DFT results

We ran EAM (force field) on a (111)-oriented surface of Pd (thickness t = 15.9 Å) and found that its surface formation energy is 1.22 J m⁻². Measurements on Pd (fcc, Fm-3m) find a mean surface energy of 2.1 J/m².
When a neutral Be vacancy (4-fold site) in BaBe3O4 (space group P-62c) (64-atom cell, from the pure elements) is calculated with PET-OMat-S (machine-learned potential), the formation energy is 6.96 eV.
When a (11-20)-oriented surface of CaBe2CS (space group P3m1, No. 156) (thickness t = 3.4 Å) is calculated with HSE06@PBE, the electron affinity χ is 1.51 eV.
When the (010) surface of SnMgO2 (space group P21/m) (7.0 Å film) is calculated with HSE06@PBE, the calculated VBM–CBM gap is 2.73 eV.
We ran r2SCAN meta-GGA on a (11-20)-oriented surface of Al2NP (space group P3m1, No. 156) (thickness t = 6.9 Å) and found that its average distance from each atom to its closest neighbor is 1.955 angstrom, its film thickness t from the outermost nuclear positions is 6.308 angstrom and its shortest interatomic distance is 1.799 angstrom.
We ran PBE+D3(BJ) on a two-dimensional crystal of ordered InSe0.5S0.5 (space group Pm, No. 6) (layer count 2) and found that its ionisation energy is 5.84 eV.
When ordered Si2.5Ge0.5C2 (space group I-4m2, No. 119) is calculated with revTPSS, the density of states within about 0.4 eV of the Fermi energy is 0.146 states/eV per atom.
When a (010)-oriented surface of ordered Hf0.5Zr0.5N (space group C2/m, No. 12) (thickness t = 7.9 Å) is calculated with r2SCAN meta-GGA (remark: doubtful: it includes the strain energy of another functional's geometry), the surface formation energy is 2.62 J m⁻².
We ran WC on a substitutional Ge impurity at the Si site (Ge_Si) in Li15Si4 (space group I-43d, No. 220) (1 out of 8) (remark: doubtful) and found that its density of states within about 0.4 eV of the Fermi energy is 0.244 states/eV per atom.
When lautite (CuAsS) (space group Pnma, No. 62) is calculated with DFT (PBEsol), the volume per atom is 19.4 A^3/atom. Measurements on it find a volume of 19.37 Å³/atom (diffraction).
We ran PBE+D3(BJ) on a two-dimensional crystal of NbSeTe (space group P-3m1, No. 164) (layer count 3) and found that its density of states within about 0.2 eV of the Fermi energy is 1.002 states/eV per atom.
We ran SevenNet-l3i5 (machine-learned potential) on Pb4Hf2Sb2O13 (space group Imm2, No. 44) and found that its formation energy per atom is -1.99 eV/atom.
We ran DFT (PBEsol) on a (010)-oriented surface of PtNiGeSi (space group Pmc21, No. 26) (thickness t = 5.9 Å) and found that its average distance from each atom to its closest neighbor is 2.323 angstrom, its film thickness t from the outermost nuclear positions is 4.383 angstrom and its shortest interatomic distance is 2.288 angstrom.
When P substituting for C in Si4GeC3 (space group P-43m) (1 in 12) is calculated with SevenNet-l3i5 (machine-learned potential), the substitution energy E_sub is -0.24 eV.
When a (11-20)-oriented surface of ordered ZnSe0.5Te0.5 (space group P3m1, No. 156) (thickness t = 6.3 Å) is calculated with HSE06@PBE, the calculated direct band gap is 2.943 eV. When bulk ZnSe0.5Te0.5 (alloy, F-43m) is measured, the band gap is 2.12 eV.
We ran r2SCAN meta-GGA on a (100)-oriented surface of MgCdZnO3 (space group P21/m, No. 11) (thickness t = 11.0 Å) and found that its work function is 4.96 eV.
We ran DFT (PBE) on a (11-20)-oriented surface of ordered Si0.5Ge0.25Sn0.25 (space group R3m, No. 160) (slab thickness 6.1 Å, H-passivated) and found that its ionisation energy is 4.74 eV.
We ran DFT (PBE) on the (110) surface of VMnB8 (space group P2/m) (4.9 Å film) (remark: doubtful) and found that its surface formation energy is 2.01 J m⁻².
When InGaSeTe (space group P3m1, No. 156) is calculated with DFT-LDA, the bulk modulus B is 29 GPa.
When FeB-type TiSi is calculated with DFT-LDA (remark: doubtful: it includes the strain energy of another functional's geometry), the formation energy per atom is -0.84 eV/atom. In experiments on it, the formation enthalpy is -143 kJ/mol (mass spectrometry).
We ran MACE-MPA-0 (machine-learned potential) on a substitutional Br impurity at the Se site (Br_Se) (site 1 of 2) in alpha-AuSe (space group C2/m, No. 12) (1 out of 12) (remark: doubtful: it includes the strain energy of another functional's geometry) and found that its substitution energy E_sub is 0.06 eV.
When Ag3NbS4 (space group P-43m, No. 215) is calculated with SCAN, the volume per atom is 27.3 A^3/atom.
When Si3As4 (space group P-43m, No. 215) is calculated with PBE+D3(BJ), the bulk modulus B is 64 GPa.
When a two-dimensional crystal of NbS2 (space group P63/mmc, No. 194) (layer count 2) is calculated with DFT (PBE), the calculated VBM–CBM gap is 0.00 eV. Measurements on bulk NbS2 (2H, P63/mmc) find a band gap of 0 eV (a metal, no gap).
We ran PBE+D3(BJ) on a (11-20)-oriented surface of CuPt-ordered GaP0.5As0.5 (space group R3m, No. 160) (thickness t = 4.0 Å) and found that its electron affinity χ is 3.64 eV.
When AlGaH6 (space group Imma) is calculated with PET-OMat-S (machine-learned potential), the formation energy per atom is 0.10 eV/atom.
When the (010) surface of In4GaAs2Sb3 (space group Cm) (4.4 Å film) is calculated with r2SCAN meta-GGA, the electron affinity χ is 3.65 eV.
When a (100)-oriented surface of BSbO4 (space group I-4, No. 82) (thickness t = 7.2 Å) is calculated with r2SCAN meta-GGA, the surface formation energy is 1.26 J m⁻².
When a (110)-oriented surface of monoclinic CoGe (thickness t = 10.7 Å) is calculated with RPBE, the density of states within about 0.2 eV of the Fermi energy is 0.795 states/eV per atom.
We ran rev-vdW-DF2 on a two-dimensional crystal of ε-GaTe (layer count 3) and found that its cleaving energy is 0.23 J m⁻².
We ran PBEsol+D3(BJ) on NaCl and found that its volume per atom is 20.9 A^3/atom. As measured, it has a volume of 21.99 Å³/atom (293 K, diffraction).
When YGa2N3 (space group Cmc21, No. 36) is calculated with PET-OMat-S (machine-learned potential), the formation energy per atom is -0.84 eV/atom.